formula; space group; case; experiment; method; mean atomic volume [A^3/atom]
GaInO3 II; -; -; volume = 11.42 Å³/atom (diffraction); PET-MAD-S 1.6 (machine-learned potential); 11.5
Pt5CoSi2Ge; Pm; -; -; MACE-MPA-0 (machine-learned potential); 14.5
HgPt5P; P4/mmm, #123; under biaxial strain of +2.4% in the (001) plane; -; PBE; 16.7
CdAs; Fm-3m; -; -; PBE; 22.7
Ge2BiSb3Te8; R3m, #160; -; -; rev-vdW-DF2; 31.5
CoPtSi2; Pmc2_1, #26; -; -; LDA; 12.9
CoCs3Br5; I4/mcm, #140; -; volume = 37.39 Å³/atom (diffraction); SevenNet-0 (machine-learned potential); 41.5
ordered NaTa0.5Nb0.5O3; R-3, #148; -; -; SevenNet-0 (machine-learned potential); 12.3
Ga2PN; P-4m2; at 2 GPa; -; PET-MAD-S 1.6 (machine-learned potential); 15.2
ReW2TaS8; P2/m, #10; -; -; rev-vdW-DF2; 18.0
ordered In0.75Ga0.25N; P-43m, #215; -; -; PBEsol; 14.3
Mg2SiGeO6; R3; +1.5% biaxial strain in the (0001) plane; -; LDA; 9.2
zinc-blende BP; -; under uniaxial strain of +1.5% in the [111] direction; unstrained BP (F-43m): volume = 11.77 Å³/atom (diffraction); PET-OMat-S (machine-learned potential); 11.9
Ge3Si; R3m; -; -; revTPSS; 22.3
ordered Ge0.5Si0.5O2; C2, #5; 12 GPa; -; rigid-ion Morse (force field); 12.4
SnTiBa2O6; P4/mmm, #123; under uniaxial strain of +3% in the [001] direction; -; rigid-ion Morse (force field); 13.6